First-principles data

hybrid DFT (HSE06) gives Be3SeS2 (Cmc21) a net magnetic moment μ of 0.00 μB/atom.

DFT (r2SCAN) gives WTiCu4Li2Te8 (I-4m2) a computed band-gap energy (incl. SOC) of 0.61 eV.

DFT (r2SCAN) predicts that Rb3C6F2 (R-3m) has a smallest principal value of ħω_p of 1.07 eV, an Ep,mid/Ep,max of the three principal plasma energies of 1, a solar absorption efficiency of a flat surface of 53 %, a visible light transmittance of a film 10 nm thick of 95 %, a −Re(ε)/Im(ε) at a wavelength of 633 nm of 1.22 and a reflectance at 633 nm of 56 %.

DFT (r2SCAN) predicts that SrPt3Ga6 (P21/m) has a net magnetic moment μ of 0.00 μB/atom.

DFT (r2SCAN) predicts that TiPbBa2O6 (P4mm) has a shear elastic modulus of 78 GPa and a modulus of elasticity in tension of 194 GPa.

DFT (r2SCAN) gives Ir2BaP2 (P3221) (temperature: 300) a maximum directional lattice thermal conductivity at 300 K from the Boltzmann transport equation with r2SCAN of 8.40 W/(m K), a Tr(κL)/3 of the isotopically pure material at 300 K (BTE, r2SCAN functional) of 6.65 W/(m K), a four-phonon scattering fraction for heat-carrying modes at 300 K from the Boltzmann transport equation with r2SCAN of 3.2 %, a MFP below which phonons contribute 50% of κ_lat at 300 K (r²SCAN, BTE) of 69.7 nm, a r2SCAN phonon thermal conductivity in the a direction at 300 K from Boltzmann transport theory of 5.69 W/(m K) and a κ_lat,b (300 K, BTE, r2SCAN) of 5.69 W/(m K).

DFT (r2SCAN) predicts that WC-type NbN (P-6m2) has a bulk modulus of 332 GPa. When NbN (hexagonal epsilon-NbN, P63/mmc) is measured, the bulk modulus is 373.3 GPa (ceramic, 300 K, ultrasonic interferometry).

DFT-PBEsol gives GaTi2B2 (P-6m2) a bulk modulus of 169 GPa.

r2SCAN+rVV10 predicts that PbBiO2Cl (Pnma) has a crystallographic density Dx of 8.33 g/cm^3, a signed distance to the hull of all other phases (positive above) of -68 meV/atom and an E_coh of 4.02 eV/atom. Experiment gives PbBiO2Cl (perite, Cmcm) a density of 8.16 g/cm³.

HSE06+D3 predicts that BONH2 (P21/c) has a computed Eg^dir of 6.39 eV and a crystallographic density Dx of 1.70 g/cm^3.

DFT (r2SCAN) predicts that ZnMgO2 (R-3m) (temperature: 300, grain: 20) has a lattice thermal conductivity along the c axis at 300 K (BTE, r2SCAN) of 9.97 W/(m K).

DFT (r2SCAN) predicts that VTiC2 (P4/mmm) has a cell volume per atom of 9.5 Å³ per atom.

Boltzmann equation in the hybrid HSE06 gives ZnCu2SiTe3S (Cm) (temperature: 300) a mean phonon thermal conductivity at 300 K from Boltzmann transport with the HSE06 hybrid functional of 5.28 W/(m K), a HSE06-BTE phonon thermal conductivity at 300 K, minimised over all directions of 4.75 W/(m K), a κL anisotropy (max/min) at 300 K from the HSE06 phonon BTE of 1.20, a phonon ⟨Γ/ω⟩ at 300 K (HSE06, BTE) of 1.76 % and a coherence (tunnelling) conductivity normalised to total κL at 300 K (HSE06 + BTE) of 1.44 %.

r2SCAN+rVV10 gives HgSe (mercury selenide) (Pnma) a formation enthalpy of -0.21 eV/atom. In the lab, HgSe (F-43m) shows a formation enthalpy of -10.4 kcal/mol, or -0.225 eV/atom (298 K).

DFT-PBEsol predicts that NiCoV2 (P4/mmm) has a net magnetic moment μ of 0.00 μB/atom.

Boltzmann equation in PET-MAD, on a structure that the potential relaxed and DFT didn't gives Sc2TeO6 (scandium tellurate) (P42/mnm) (temperature: 300) a direction-averaged lattice thermal conductivity at 300 K from the phonon BTE with a machine-learning interatomic potential of 17.72 W/(m K), a largest eigenvalue of the κl tensor at 300 K (MLIP + BTE) of 17.92 W/(m K), a Boltzmann-transport lattice thermal conductivity κl along the poorest-conducting direction at 300 K from a machine-learned force field of 17.31 W/(m K), a lattice thermal conductivity anisotropy ratio κ_max/κ_min at 300 K (BTE, machine-learned potential) of 1.04, an isotopically pure mean κL at 300 K (MLIP, BTE) of 17.94 W/(m K) and a MLIP-predicted mean relative line width of the phonon modes at 300 K from the Peierls-Boltzmann equation of 1.19 %.